{"formula": "tetragonal TiVO4", "sg": "I41md", "case": "-1% uniaxial strain along [100]", "xc": "GGA-PBEsol", "cell volume per atom [Å³/atom]": 10.0}
{"formula": "tetragonal MgCdSc3Ag", "sg": "I4/mmm", "case": "+2% biaxial strain in the (110) plane, other dimensions held", "xc": "r²SCAN", "mean nearest-neighbour distance [angstrom]": 3.043, "shortest Sc–neighbor distance in the first coordination shell [angstrom]": 2.995, "maximum first-shell Sc–neighbour separation r_max [angstrom]": 3.774}
{"formula": "tetragonal Ni9GeSb2", "sg": "P4/mmm", "case": "-1% uniaxial strain along [001]", "xc": "MVS", "electronic density of states near the Fermi level (within about 0.4 eV) [states/eV per atom]": 0.653}
{"formula": "chalcopyrite BeGeN2", "xc": "MACE-MPA-0 (machine-learned potential)", "single-crystal elastic constant C44 [GPa]": 203.9, "Poisson's ratio (Hill)": 0.207, "longitudinal sound speed in the polycrystalline material [km s⁻¹]": 9.001, "isotropic aggregate V_S [km s⁻¹]": 5.470, "Debye temperature from elastic constants [K]": 850.7}
{"formula": "Co4PtNiAl2", "sg": "Cmmm", "xc": "GGA-PBEsol", "cell volume per atom [Å³/atom]": 11.7}
{"formula": "tetragonal molybdenum monoboride", "sg": "I41/amd", "case": "+2% uniaxial strain along [001]", "xc": "GGA-PBEsol", "cell volume per atom [Å³/atom]": 10.3, "experimental value": "unstrained MoB (I41/amd): volume = 10.23 Å³/atom (diffraction)"}
{"formula": "orthorhombic Li2SnTe3", "sg": "Imm2", "xc": "PET-OMAD-S+D3(BJ) (machine-learned potential)", "E_form [eV atom⁻¹]": -0.49}
{"formula": "trigonal Nb2Co4Si3", "sg": "P-3m1", "xc": "r²SCAN", "remark": "doubtful: a missing or small moment may come from starting with too little spin, or none", "lowest zone-center optical phonon frequency (negative if imaginary) [1/cm]": -181.6}
{"formula": "Ni8Zn", "sg": "I4/mmm", "case": "-2% uniaxial strain along [110]", "xc": "HSE", "electronic density of states near the Fermi level (within about 0.2 eV) [states/eV per atom]": 0.236, "spin polarization P close to the Fermi level [%]": -9.90, "largest atomic spin magnetic moment [Bohr magnetons]": 0.803}
{"formula": "monoclinic Sc2CoSi2", "sg": "C2/m", "xc": "GGA-PBE", "cell volume per atom [Å³/atom]": 16.2}
{"formula": "HgTeSe2", "sg": "C2/m", "xc": "RPA@r²SCAN", "remark": "doubtful: it includes the strain energy of another functional's geometry", "E_form [eV atom⁻¹]": -0.10}
{"formula": "trigonal NaLiZnTe2", "sg": "P3m1", "case": "+3% biaxial strain in the (0001) plane", "xc": "PET-OMAD-S (machine-learned potential)", "cell volume per atom [Å³/atom]": 26.5}
{"formula": "trigonal NaCaYF6", "sg": "P3", "xc": "HSE", "length of lattice vector a [angstrom]": 5.993, "unit-cell edge length c [angstrom]": 3.561, "D_calc [g/cm³]": 3.988, "mean nearest-neighbour distance [angstrom]": 2.303}
{"formula": "RuCu3Al3", "sg": "R3m", "xc": "r²SCAN", "D_calc [g/cm³]": 6.566, "mean nearest-neighbour distance [angstrom]": 2.537, "length of lattice vector a [angstrom]": 2.750, "unit-cell edge length c [angstrom]": 43.18, "mean distance d_avg of the 12 nearest atoms from the Ru site [angstrom]": 2.664}
{"formula": "In3Sc2P5", "sg": "R-3m", "xc": "r²SCAN", "electronic density of states near the Fermi level (within about 0.2 eV) [states/eV per atom]": 0.172}
{"formula": "trigonal Y2AsSb", "sg": "P3m1", "xc": "MACE-MPA-0 (machine-learned potential)", "E_form [eV atom⁻¹]": -1.29}
{"formula": "rhombohedral YSc2In2N5", "sg": "R3m", "case": "+1.5% uniaxial strain along [0001]", "xc": "PET-OMAD-S (machine-learned potential)", "strain energy E_s [meV/atom]": 2.504, "uniaxial stress (tension positive) [GPa]": 4.374}
{"formula": "hexagonal Na2AgAuSe2", "sg": "P-6m2", "xc": "MS0", "E_form [eV atom⁻¹]": -0.61}
{"formula": "MnPdP", "sg": "Pmmn", "case": "spins up-up-down-down", "xc": "LDA+SOC", "remark": "doubtful: it includes the strain energy of another functional's geometry", "energy relative to the ferromagnetically initialized state [meV per Mn atom]": 96.57}
{"formula": "AuCu2GaS4", "sg": "I-42m", "xc": "GGA-PBEsol", "E_form [eV atom⁻¹]": -0.32}
{"formula": "GeSn3", "sg": "Pmmn", "xc": "MACE-MPA-0 (machine-learned potential)", "cell volume per atom [Å³/atom]": 32.4}
{"formula": "tetragonal CdHg4Se5", "sg": "I-4", "case": "-3% biaxial strain in the (001) plane", "xc": "Stillinger-Weber (force field)", "cell volume per atom [Å³/atom]": 27.3}
{"formula": "tetragonal TiRhCu2", "sg": "I4/mmm", "case": "+1.5% uniaxial strain along [100]", "xc": "r²SCAN", "electronic density of states near the Fermi level (within about 0.2 eV) [states/eV per atom]": 0.408, "average Fermi velocity [10⁵ m/s]": 3.910, "strain energy E_s [meV/atom]": 1.099, "uniaxial stress (tension positive) [GPa]": 1.758}
{"formula": "Fe2OTeCl2", "sg": "Pmmn", "case": "at 1 GPa", "xc": "rVV10", "cell volume per atom [Å³/atom]": 18.8}
{"formula": "orthorhombic RuCo", "sg": "Pmma", "xc": "r²SCAN", "cell volume per atom [Å³/atom]": 12.1}
{"formula": "monoclinic HfTiSSe3", "sg": "Pm", "xc": "rev-vdW-DF2", "E_form [eV atom⁻¹]": -1.32}
{"formula": "cubic HfFeRhIn", "sg": "F-43m", "xc": "MACE-MPA-0 (machine-learned potential)", "remark": "without LO-TO splitting", "top zone-centre optical mode [1/cm]": 180}
{"formula": "tetragonal Ta8SeS3", "sg": "I4mm", "case": "at 12 GPa", "xc": "LDA (VWN)", "electronic density of states near the Fermi level (within about 0.4 eV) [states/eV per atom]": 0.492}
{"formula": "ilmenite-type zinc metatitanate", "sg": "R-3", "xc": "GGA-PBEsol", "hole effective mass m_h* harmonically averaged over directions [m0]": 1.401}
{"formula": "monoclinic C2H12Ga2N2", "sg": "P21/c", "case": "at 8 GPa", "xc": "PET-OMat-S+D3(BJ) (machine-learned potential)", "remark": "without LO-TO splitting", "top zone-centre optical mode [1/cm]": 3282}
{"formula": "tetragonal Y2RuZnC", "sg": "P4/mmm", "case": "+2% biaxial strain in the (100) plane", "xc": "HSE", "cell volume per atom [Å³/atom]": 19.5}
{"formula": "hexagonal Nb4Cu3", "sg": "P6/mmm", "xc": "r²SCAN+D3(BJ)-ATM", "cell volume per atom [Å³/atom]": 15.1}